Formula; Symmetry; Case; measured; Theory; Result
alpha-AgF2; Pbca; -; a = 5.073, b = 5.529, c = 5.813 Å (diffraction, on the paper's own axes), density 5.942 g/cm³ (orthorhombic); r²SCAN+D3(BJ); "a-axis lattice constant 5.201 Å; b-axis length 5.639 Å; lattice parameter c 5.572 Å; D_calc 5.929 g/cm3; mean distance to the closest neighbouring atom 2.089 Å; average layer-to-layer distance 2.786 Å"
(010) orthorhombic PtSi surface; -; 3.6 Å thick film; -; MACE-MPA-0 (machine-learned potential); E_surf 1.1 J/m2
(110) rock-salt NaCl surface; Fm-3m; 8.0 Å thick film; -; PBE; "mean distance to the closest neighbouring atom 2.733 Å; slab thickness d between the centres of the outermost atoms 6.090 Å; shortest nearest-neighbor distance 2.710 Å"
ZrV2CN2; P3m1; -; -; PET-OMat-S (machine-learned potential); formation energy from the elements -1.0 eV per atom
HfSiC2; P3m1; (11-20) surface, 8.3 Å film; -; HSE06@PBE; calculated direct band gap 2.159 eV
Mg3Zn2HgO6 (magnesium zinc mercury oxide); C2; -; -; PBEsol; formation energy from the elements -1.8 eV per atom
HfVN2 (hafnium vanadium nitride); Pmmn; (001) surface, 5.1 Å thick film; -; PBE; density of electronic states g(E) within roughly 0.2 eV on either side of the Fermi level 0.762 states/eV per atom
SnGe; F-43m; (110) surface, 4.3 Å film, hydrogen-capped; -; PBE; calculated direct band gap 1.697 eV